Calculated properties

Crystal  Symmetry  Case  Functional  Remark  Highest optical phonon frequency at Γ [cm-1]  observed
orthorhombic BiSrO2I  Cmcm, no. 63  (010) biaxial strain, ε = +0.5%  PBEsol  without LO-TO splitting  518  -
LiLaIn6  P4/mmm  -  PBEsol  doubtful: the k-mesh, or the interpolation on it, may be too coarse; without LO-TO splitting  220  -
tetragonal LaZn2AlAs (lanthanum zinc aluminum arsenide)  P4/nmm, no. 129  -  PET-OMat-S (machine-learned potential)  without LO-TO splitting  317  -
tetragonal Ti2PN  P4/mmm, no. 123  -  PET-OMat-S (machine-learned potential)  without LO-TO splitting  501  -
trigonal HfTe2 (hafnium telluride)  P-3m1, no. 164  (0001) biaxial strain, ε = +2%  PBE+D3(BJ)  without LO-TO splitting  179  -
SnPtSe4 (tin platinum selenide)  -  freestanding sheet  PBE  without LO-TO splitting  228  -
tetragonal intermetallic TiCoAgAl  P4mm, no. 99  (001) biaxial strain, ε = -2.4%  EAM (force field)  doubtful: it relaxed to a cell whose proportions differ from the given one's by over 8%; without LO-TO splitting  280  -
rhombohedral AlGaPSb  R3m, no. 160  (10-10) biaxial strain, ε = -1.5%  PBEsol  without LO-TO splitting  391  -
hexagonal intermetallic CoNi4Pd5  P-6m2, no. 187  -  EAM (force field)  without LO-TO splitting  252  -
trigonal Te  P3121  +2% uniaxial strain along [11-20]  MACE-MPA-0+D3(BJ) (machine-learned potential)  doubtful: it relaxed to a cell whose proportions differ from the given one's by over 8%; without LO-TO splitting  97  unstrained Te (P3221): highest zone-centre phonon = 142 cm⁻¹ (Raman)
NiAs-type FeSe  -  -  PBEsol  without LO-TO splitting  222  -
hexagonal Ag3Ca3P2As  P-6, no. 174  -  PBEsol  without LO-TO splitting  268  -
cubic perovskite SrCsF3  -  -  PET-OMat-S+D3(BJ) (machine-learned potential)  without LO-TO splitting  342  -
tetragonal intermetallic FePtPd3Ni3  P-4m2, no. 115  -  SevenNet-0 (machine-learned potential)  without LO-TO splitting  211  -
trigonal Cd3SSeTe  P3m1, no. 156  -  r2SCAN  without LO-TO splitting  268  -
trigonal BiSrSbO6  P312, no. 149  pressurized to 15 GPa  PBEsol  without LO-TO splitting  696  -